First-principles data

We ran MACE-MPA-0 (machine-learned potential) on ordered Hg<sub>0.5</sub>Zn<sub>0.5</sub>Se in R3m (remark: without LO-TO splitting) and found that its highest Γ-point phonon frequency is 208 cm^-1. We ran DFT-PBEsol on dolomite MgCaC<sub>2</sub>O<sub>6</sub> (remark: without LO-TO splitting) and found that its highest Γ-point phonon frequency is 1442 cm^-1. In the lab, it shows a highest zone-centre phonon of 1441 cm⁻¹ (295 K, Raman). When orthorhombic tricopper germanide ((010) biaxial strain, ε = +1%) is calculated with DFT-r2SCAN (remark: without LO-TO splitting), the highest Γ-point phonon frequency is 232 cm^-1. We ran DFT-PBEsol on BeSr<sub>2</sub>N<sub>2</sub> in I4/mmm (remark: without LO-TO splitting) and found that its highest Γ-point phonon frequency is 1190 cm^-1. When TaRuCo in P63/mmc (at 6 GPa) is calculated with SG4 (remark: without LO-TO splitting), the highest Γ-point phonon frequency is 284 cm^-1. We ran DFT-PBEsol on ordered ZnTe<sub>0.5</sub>Se<sub>0.5</sub> in Cm (remark: without LO-TO splitting) and found that its highest Γ-point phonon frequency is 237 cm^-1. We ran DFT-PBEsol on Pt<sub>4</sub>Ti<sub>3</sub> in I4/mmm (+0.8% uniaxial strain parallel to [100]) (remark: without LO-TO splitting) and found that its highest Γ-point phonon frequency is 269 cm^-1. When TiMo7 in P4/mmm is calculated with DFT-HSE06 (remark: without LO-TO splitting), the highest Γ-point phonon frequency is 312 cm^-1. When Ni4Sn5Ge3 in P-43m (+2.4% uniaxial strain along [001]) is calculated with PET-OMat-S (machine-learned potential) (remark: without LO-TO splitting), the highest Γ-point phonon frequency is 201 cm^-1. We ran DFT-PBEsol on FrCoF6 in R-3 (on the lattice of FrRhF6) (remark: without LO-TO splitting) and found that its highest Γ-point phonon frequency is 654 cm^-1. We ran WC on CaSnS2 in P4/mmm (remark: without LO-TO splitting) and found that its highest Γ-point phonon frequency is 232 cm^-1. We ran DFT-HSE06 on Ga3Al2BAs6 in P3m1 (remark: without LO-TO splitting) and found that its highest Γ-point phonon frequency is 655 cm^-1. We ran DFT-PBEsol on PtSbTe in Pmn2<sub>1</sub> (remark: without LO-TO splitting) and found that its highest Γ-point phonon frequency is 189 cm^-1. When InAuTe<sub>2</sub> in I-42d is calculated with DFT-PBEsol (remark: without LO-TO splitting), the highest Γ-point phonon frequency is 165 cm^-1. When Zr<sub>2</sub>P<sub>2</sub>O in C2/m is calculated with DFT-r2SCAN (remark: without LO-TO splitting), the highest Γ-point phonon frequency is 599 cm^-1. We ran DFT-r2SCAN on In<sub>4</sub>CuAg in P4/mmm (remark: without LO-TO splitting) and found that its highest Γ-point phonon frequency is 164 cm^-1.